DFT results

| Compound | Symmetry | Case | Functional | Remark | Result | expt. |
|---|---|---|---|---|---|---|
| ZrGeO4 | P4/nbm | +1% biaxial strain in the (001) plane | r2SCAN meta-GGA | doubtful | electron effective mass 1.78 m_e | - |
| C4H12Cl2CoN20 | #104 | - | TASK | - | magnetic moment 0.03 μB/atom | - |
| AlW6Nb | #166 | - | DFT-LDA | - | density of states within about 0.2 eV of the Fermi level 0.617 states/eV per atom | - |
| zinc tungstate | #15 | - | rev-vdW-DF2 | doubtful | electron effective mass 5.37 m_e | - |
| chalcopyrite AgGaSe2 | I-42d | at 4 GPa | r2SCAN meta-GGA | - | volume 23.4 Å³/atom | AgGaSe2 (I-42d) at ambient pressure: volume = 24.26 Å³/atom (diffraction) |
| AlTlHg2Cl4 | #8 | - | r2SCAN meta-GGA | - | hole mass (harmonic mean over directions) 0.267 m_e | - |
| Sn3Ge2Si7 | #156 | +2% biaxial strain in the (11-20) plane, other dimensions held | r2SCAN meta-GGA | - | energy relative to the unstrained cell 10.58 meV/atom; mean in-plane stress, positive in tension 3.381 GPa | - |
| zinc telluride | #181 | -3% biaxial strain in the (10-10) plane | DFT (PBEsol) | - | volume 24.2 Å³/atom | unstrained ZnTe (F-43m): volume = 28.22 Å³/atom (diffraction) |
| BeSnPBi | #9 | - | vdW-DF2 | - | density of states within about 0.2 eV of the Fermi level 0.080 states/eV per atom | - |
| GaLuB2O6 | #148 | - | DFT-LDA | - | electron effective mass 0.61 m_e | - |
| Ni5Pt3 | #119 | - | EAM (force field) | - | shear modulus (Hill average) 59.69 GPa; Young's modulus (Hill average) 163.3 GPa; elastic constant C11 251.1 GPa; elastic constant C12 185.9 GPa; elastic constant C13 182.8 GPa; elastic constant C33 248.8 GPa | - |
| NaCl-type neptunium arsenide | - | - | MACE-MPA-0 (machine-learned potential) | without LO-TO splitting | highest zone-center phonon 171 cm-1 | - |